DFT results

GeMoSi₃V in Cm by MS-PBEl (remark: doubtful: it includes the strain energy of another functional's geometry) => E_f -0.34 eV per atom
FLaTe in P6₃/mmc by PET-MAD-S 1.6 (machine-learned potential) => E_f -3.11 eV per atom
ordered In₀.₅Ga₀.₂₅Al₀.₂₅Sb₀.₇₅As₀.₂₅ in P1 by r²SCAN+SOC (remark: doubtful: it includes the strain energy of another functional's geometry) => E_f -0.29 eV per atom
Ag₃Cu in P4/mmm by hybrid DFT (HSE06) (remark: doubtful: it includes the strain energy of another functional's geometry) => E_f 0.04 eV per atom
Ca₃Cu₂Mg in P4/mmm by BEEF-vdW => E_f -0.09 eV per atom
IrY in P6₃/mmc by PET-OMat-S (machine-learned potential) => E_f -0.73 eV per atom [measured: IrY (Pm-3m): formation enthalpy -132 kJ/mol (powder, direct synthesis calorimetry at 1473 K)]
cubic Th3P4-type N₄Ti₃ by DFT-PBEsol => E_f -1.44 eV per atom
Ag₂Cu₂Rh in C2/m by optB88-vdW => E_f 0.17 eV per atom
AlO₆Sc₂Y in R3̄ by OFR2 => E_f -3.39 eV per atom
AlCdPSe in R3m by LAK (remark: doubtful: it includes the strain energy of another functional's geometry) => E_f -0.71 eV per atom
ordered Al₀.₅In₁.₅GeS in C2 by DFT (LDA) (remark: doubtful: it includes the strain energy of another functional's geometry) => E_f -0.31 eV per atom
AuCl₂Cs₃ in I4/mmm by DFT (r2SCAN) => E_f -1.60 eV per atom